First-principles data

* LiZrPdGa (space group F-43m): PET-OMAD-S+D3(BJ) (machine-learned potential) incompressibility 129 GPa
* Pb2SnSTe2 (space group P3m1), +1.6% biaxial strain in the (0001) plane: DFT-LDA (remark: without LO-TO splitting) highest optical phonon frequency at Γ 176 1/cm
* La2Zn3 (space group #164): HSEsol+SOC calculated electronic band gap 0.0 eV
* trigonal Se (space group P3121), -2.25% biaxial strain in the (10-10) plane: rVV10 volume 26 A^3/atom; vs observed: unstrained Se (P3221): volume = 27.10 Å³/atom (diffraction)
* Re3Ga (space group #225): PET-OMat-S (machine-learned potential) polycrystalline longitudinal elastic wave velocity vl 4.473 km s⁻¹, aggregate shear-wave velocity VS 1.647 km s⁻¹, Debye temperature from elastic wave velocities 226.0 K
* Zn2SnTe2Se2 (space group P2): r2SCAN meta-GGA (remark: without LO-TO splitting) highest optical phonon frequency at Γ 215 1/cm
* γ-Si3N4, +1.5% uniaxial strain along [111]: GFN1-xTB (tight binding) E_strained − E_unstrained 3.005 meV/atom, uniaxial stress σ (positive in tension) 7.082 GPa
* AgAlGeS4 (space group #82): GGA-PBEsol incompressibility 40 GPa
* PdZn2 (space group Fm-3m), on the lattice of PdAl2: r2SCAN meta-GGA avg. NN distance rNN 2.556 Å, mean Zn-site bond distance (CN = 4) 2.556 Å
* HfAg5 (space group #189): HSE06 hybrid DFT average DOS within approximately ±0.2 eV of the Fermi level 0.539 states/eV per atom
* InAl3AsSb3 (space group #8): r2SCAN meta-GGA formation enthalpy -0.3 eV atom⁻¹
* La4Sc2O9 (space group P-3m1): GGA-PBEsol static εr 33
* zinc-blende GaAs (space group F-43m), +1.2% uniaxial strain along [111]: DFT-LDA volume 23 A^3/atom; vs observed: unstrained GaAs (F-43m): volume = 22.59 Å³/atom (diffraction)
* Hg2Mg3S3Te2 (space group #160): HSE06 hybrid DFT formation enthalpy -0.9 eV atom⁻¹
* Mg2Hg4Se5S (space group #8), -0.75% biaxial strain in the (100) plane: HSE06 hybrid DFT volume 28 A^3/atom
* Nb2Mo (space group I4/mmm): GGA-PBEsol Debye temperature from elastic wave velocities 337.1 K
* Sn3CGe2 (space group #119): HSE12s C33 119.4 GPa, C44 54.85 GPa, Poisson's ratio (Hill) 0.248, empirical-model Hv 6.735 GPa, polycrystalline longitudinal elastic wave velocity vl 4.724 km s⁻¹, aggregate shear-wave velocity VS 2.733 km s⁻¹
* KLiMgS2 (space group #119): DFT-LDA (remark: doubtful: it includes the strain energy of another functional's geometry) formation enthalpy -1.5 eV atom⁻¹
* Ag3VSe4 (space group #215): TASK (remark: doubtful) conduction-band effective mass 4.34 m0
* BeMg3Se4 (space group I-42m), on the lattice of BeMg3S4: evGW0@r2SCAN calculated lowest direct bandgap 4.370 eV
* YCoNi3Sn (space group #10): r2SCAN meta-GGA (remark: doubtful: a missing or small moment may come from starting with too little spin, or none) average DOS within approximately ±0.4 eV of the Fermi level 0.882 states/eV per atom, ω_max(Γ) of the simulation cell 313.6 1/cm, E_mix (ref. YNi4Sn and YCo4Sn, both Cmmm) 57.41 meV/atom
* K3RbBeSb2 (space group #160): GGA-PBEsol volume 40 A^3/atom
* Sc2CS (space group #166): GGA-PBEsol calculated electronic band gap 0.0 eV
* ordered SnSe0.75S0.25 (space group #8): GGA-PBEsol lowest zone-center optical phonon frequency (negative if imaginary) 17.46 1/cm
* SrGa2SiN4 (space group #121): M05-2X calculated lowest direct bandgap 6.071 eV
* ZrNb3C4 (space group #221): r2SCAN meta-GGA lowest zone-center optical phonon frequency (negative if imaginary) 203.5 1/cm
* TlAgCd2F4Cl2 (space group #107), at 1 GPa: r2SCAN meta-GGA cell length a 6.071 Å, c lattice constant 10.84 Å, calculated density 5.684 g/cc, avg. NN distance rNN 2.355 Å, mean Ag-site bond distance (CN = 4) 2.529 Å
* TbRu2B2 (space group #139): PBEsol+SOC magnetic moment per atom 1.2 Bohr magnetons per atom
* Cr5Pb (space group #65): PBEsol+SOC (remark: doubtful) average DOS within approximately ±0.2 eV of the Fermi level 0.642 states/eV per atom, max. atomic spin moment ms 1.567 Bohr magnetons, maximum absolute site-resolved orbital moment m_orb 0.025 Bohr magnetons
* BaMg2S3 (space group #71): GGA-PBEsol aggregate shear-wave velocity VS 3.062 km s⁻¹, Debye temperature from elastic wave velocities 359.1 K
* NaCaBN2 (space group #119): HSE06 hybrid DFT calculated lowest direct bandgap 3.264 eV
* Y4Ga3Si (space group Cm): PET-OMat-S (machine-learned potential) incompressibility 71 GPa